Computed values

crystal	space group	case	observed	theory	remark	result
tetragonal GeSi2	I-4m2, No. 119	+2% uniaxial deformation along [001]	-	GFN1-xTB (tight binding)	-	m_e* 0.33 mₑ
CdSnO3	Cm	+2% biaxial strain in the (100) plane, other dimensions held	-	GGA-PBE	-	strain energy 10.54 meV/atom; half-trace of the in-plane stress tensor (compression negative) 6.327 GPa
trigonal zirconium(IV) sulfide	P-3m1, No. 164	-	-	DFT-LDA	-	average volume per atom 20.9 Å³ per atom
tetragonal TiHf2N3	I4/mmm, No. 139	-	-	GGA-PBEsol	-	average DOS within approximately ±0.2 eV of the Fermi level 0.339 states/eV per atom; orientationally averaged unscreened plasma frequency 7.208 eV; basal-plane Drude plasma energy ħω_p 8.285 eV; Drude plasma energy ħω_p along the c axis 4.311 eV; directionally averaged resistivity–mean free path product 7.835 10⁻¹⁶ Ω m²; basal-plane ρλ 6.141 10⁻¹⁶ Ω m²
8H-zinc sulphide	P63mc, No. 186	at p = 6 GPa	ZnS (8H, P63mc) at ambient pressure: a = 3.82, c = 24.96 Å; ZnS (wurtzite, P63mc) at ambient pressure: density 4.102 g/cm³	GGA-PBEsol	-	lattice constant a 3.705 Å; c 24.25 Å; density 4.490 g/cm³; average nearest-neighbor distance ⟨d_NN⟩ 2.270 Å; shortest bond length from S to its first coordination sphere 2.269 Å; first-shell S bond distance (max.) 2.274 Å
tetragonal NiCoIrSi6	I4mm, No. 107	-	-	BLYP	-	computed E_g 0.00 eV
ZrSiO4	F-43m	-	ZrSiO4 (I41/amd): volume 10.94 Å³/atom (diffraction)	GGA-PBEsol	-	average volume per atom 23.4 Å³ per atom
BiScO3	P4mm	-	-	HSE	-	computed E_g 2.26 eV
trigonal Ta2Ni2Cd2O9	P-3c1, No. 165	-	-	PBE+U	-	largest on-site spin moment 1.800 Bohr magnetons
trigonal Al2Ga2N3As	P3m1, No. 156	-	-	GGA-PBE	doubtful: the average over energy may be far from the value at the Fermi level itself, and can even change the other way	average DOS within approximately ±0.2 eV of the Fermi level 0.111 states/eV per atom
NaCl-type erbium antimonide	-	-	-	PET-OMat-S (machine-learned potential)	without LO-TO splitting	highest-frequency Γ mode without LO–TO splitting 131 1/cm
GeSi9	I-4	-2.4% biaxial strain in the (001) plane	-	GGA-PBEsol	-	lattice constant a 8.415 Å; c 5.555 Å; density 2.747 g/cm³; average nearest-neighbor distance ⟨d_NN⟩ 2.334 Å; shortest bond length from Si to its first coordination sphere 2.329 Å; first-shell Si bond distance (max.) 2.373 Å